Computed values

vdW-DF2 gives layered perovskite SRO214 a longitudinal sound velocity of 6.11 km/s, a transverse sound velocity v$_{t}$ of 3.37 km/s and a Θ$_{D}$ of 456 K. Measurements on it find a Debye temperature of 414 K (polycrystal, calorimetric).
r2SCAN+rVV10 gives EuCd$_{2}$P$_{2}$ (space group #164) an atomic volume of 23 Å3/atom.
HSE06+D3 predicts that rock-salt LiBr (space group Fm-3m) has a bulk modulus of 32 GPa. As measured, it has a bulk modulus of 23.8 GPa (rocksalt, 293 K).
optB88-vdW gives Ca2CuO3 (space group Immm) a local spin moment on Cu of 0.26 μ_B. When it is measured, the ordered moment is 0.09 μB (quasi one-dimensional corner-sharing Cu-O chain structure, single crystal, for Cu, zero-field muon spin relaxation).
r2SCAN+D4 predicts that perovskite neodymium gallium oxide has a maximum Gamma-point phonon wavenumber with the LO-TO correction of 704 cm-1.
r2SCAN+D4 gives alpha-dysprosium sesquisulfide an atomic volume of 21 Å3/atom. As measured, Dy2S3 (Pnma) has a volume of 21.40 Å³/atom (diffraction).
r2SCANh gives Cr$_{3}$Ir (space group #223) an atomic volume of 14 Å3/atom. Experiment gives it a volume of 12.85 Å³/atom (diffraction).
PBE+D3 predicts that hexagonal MnPtGa (space group #194) has a formation energy of -0.4 eV per atom.
r2SCAN0 gives wulfenite (lead molybdenum oxide) (space group #88) an isotropic shear modulus of 26.0 GPa, an effective isotropic Young modulus Y of 70.2 GPa, an orientation-averaged Poisson's ratio of 0.350, a stiffness matrix element C11 of 115 GPa, a stiffness matrix element C12 of 74.7 GPa and a stiffness matrix element C13 of 56.5 GPa. Experiment gives it a shear modulus of 24.5 GPa (wulfenite, single crystal, 298 K, isotropic average), a Young's modulus of 66 GPa, a Poisson's ratio of 0.342 (298 K, Hill average from single-crystal elastic constants, ultrasonic pulse), a C11 of 109.2 GPa (single crystal), a C12 of 63.2 GPa (single crystal, 293 K) and a C13 of 52.8 GPa (single crystal).
PBE0 gives CsLaP4O12 (space group P21) (on the r2SCAN structure) a calculated minimum direct band gap of 7.94 eV.
r2SCAN+rVV10 gives lithium calcium aluminium fluoride (LiCaAlF$_{6}$) (space group #163) a bulk modulus of 78 GPa.
BLYP predicts that Gd$_{4}$GaSbS$_{9}$ (space group #41) (remark: in its own antiferromagnetic order) has a total magnetic moment per atom of 0.0 μB/atom.